DFT results

Within r²SCAN+rVV10, NaTl<sub>3</sub>Se<sub>4</sub> (space group P4/mcc, no. 124) is found to have a K<sub>0</sub> of 30 GPa. Ti3VC2Sb2 (space group P3m1) was studied in r²SCAN, where its average volume per atom equals 14.6 Å³/atom. Within r²SCAN, Co<sub>2</sub>Ge (space group Pnma, no. 62) (ISPIN = 1) is found to have a ρ<sub>calc</sub> of 9.49 g/cm3, a cohesive energy (E<sub>coh</sub>) of 4.37 eV atom⁻¹ and a D(E<sub>F</sub>) of 1.116 per eV per atom. In the lab, Co2Ge (hexagonal, P63/mmc) shows a density of 8.91 g/cm³. Within r²SCAN, Tm<sub>2</sub>Ir<sub>2</sub>Cu (space group Immm, no. 71) is found to have a ρ<sub>calc</sub> of 13.94 g/cm3, a decomposition energy (negative if stable) of 25 meV per atom and a D(E<sub>F</sub>) of 0.50 per eV per atom. the Zr<sub>2</sub>InN MAX phase (10-10) surface was studied in r²SCAN+rVV10, where its surface energy equals 1.72 J/m^2. Within the study of a defect (r²SCAN, against HSE06's band edges), B on Si's site in CaSiP2 (space group P41212) is found to have a formation energy of the defect with the Fermi level at mid-gap, under growth conditions that favour it of 1.82 eV. Within HSE06, Y<sub>3</sub>InO<sub>6</sub> (space group R-3, no. 148) is found to have a computed E<sub>g</sub> (direct) of 5.39 eV, a computed band gap in the presence of spin-orbit coupling of 5.21 eV, a ρ<sub>calc</sub> of 5.51 g/cm3 and a decomposition energy (negative if stable) of 8 meV per atom. When Y1.5In0.5O3 (alloy, Ia-3) is measured, the band gap is 4.7 eV (film, UV-vis transmission). ferroelectric LiNbO<sub>3</sub> (space group R3c, no. 161) was studied in HSE06, where its average volume per atom equals 10.5 Å³/atom. When LiNbO3 (R3c) is measured, the volume is 10.55 Å³/atom (diffraction). TmCoSi (space group Pnma, no. 62) was studied in r²SCAN, where its elongation of the Wulff polyhedron equals 1.25, its flatness of the equilibrium crystal shape equals 1.023, its fractional area of the dominant set of symmetry-equivalent faces on the Wulff polyhedron equals 41 %, its ⟨γ⟩_Wulff equals 1.57 J/m^2, its E<sub>f</sub> of a 5 nm nanoparticle equals -0.527 eV atom⁻¹ and its Wulff shape sphericity Ψ equals 0.93. Within derived from HSE06, and from the study of doping limits (r²SCAN, against HSE06's band edges), Cd4ZnO5 (space group R3m) is found to have a separation of the n-type and p-type Fermi-level pinning energies of 2.45 eV. The (1-11) surface of Cs8Cu16PtV7Se32 (space group P1) was studied in r²SCAN+rVV10 (remark: may be polar), where its surface energy equals 0.30 J/m^2. Within r²SCAN, Th3ScN (space group Pm-3m) is found to have a heat of formation of -0.67 eV atom⁻¹. the Zr<sub>4</sub>RuPd (110) surface (space group P4/mmm, no. 123) was studied in r²SCAN, where its workfunction equals 3.85 eV. A (10-10) slab of hexagonal perovskite BaNiO3 (slab: large) was studied in RPBE, where its RPBE-calculated hydrogen adsorption energy ΔE_H* equals -0.73 eV. Within HSEsol, 3C-SiC (space group F-43m, no. 216) is found to have a computed E<sub>g</sub> of 2.16 eV. Measurements on it find a band gap of 2.3 eV. ZrV<sub>2</sub>Se<sub>4</sub> (space group Cm, no. 8) was studied in r²SCAN, where its heat of formation equals -1.28 eV atom⁻¹. C15 LaNi<sub>2</sub> was studied in r²SCAN, where its current spin polarisation (positive for majority spin) equals 0.00 %, its min. plasma freq. over all directions equals 3.67 eV, its largest principal value of the plasma frequency tensor equals 3.67 eV, its resistivity × mean free path (ρλ) equals 15.8 10⁻¹⁶ Ω m², its ρ<sub>0λ</sub> along the optimal transport axis equals 15.8 10⁻¹⁶ Ω m² and its highest ρλ among the transport axes equals 15.8 10⁻¹⁶ Ω m². the Cu<sub>2</sub>SeCl (213) surface (space group I-42d, no. 122) was studied in r²SCAN+rVV10, where its surface energy equals 0.41 J/m^2. A He<sub>i</sub> center in Sc<sub>4</sub>SeS<sub>3</sub> (space group Cmmm, no. 65) was studied in r²SCAN, where its binding energy (BE) of one additional He atom equals -2.18 eV, its lattice volume expansion due to a single helium interstitial equals 8.2 Å³ and its change in total magnetization of the cell upon insertion of one He atom equals 0.00 Bohr magnetons. Within r²SCAN, the (10-14) surface of HfTaC2 (space group R-3m) is found to have a H adsorption energy (r2SCAN) of 0.10 eV, a N adsorption energy (r2SCAN) of 0.30 eV and a r²SCAN adsorption energy difference ΔE_H* − ΔE_N* of -0.20 eV. Within LDA, the Zr<sub>3</sub>ZnN (130) surface (space group Cmcm, no. 63) is found to have a surface energy of 1.99 J/m^2. Ge<sub>2</sub>Sb<sub>2</sub>Se<sub>5</sub> (space group P2<sub>1</sub>/m, no. 11) was studied in r²SCAN+rVV10, where its heat of formation equals -0.23 eV atom⁻¹. Within r²SCAN+rVV10, NbV<sub>3</sub>Te<sub>8</sub> (space group P-6m2, no. 187) is found to have an E<sub>form</sub> of the lowest-energy stoichiometric antisite pair of -0.10 eV. Within r²SCAN+rVV10, Cs<sub>2</sub>MgBr<sub>4</sub> (space group Pnma, no. 62) is found to have a K<sub>0</sub> of 13 GPa.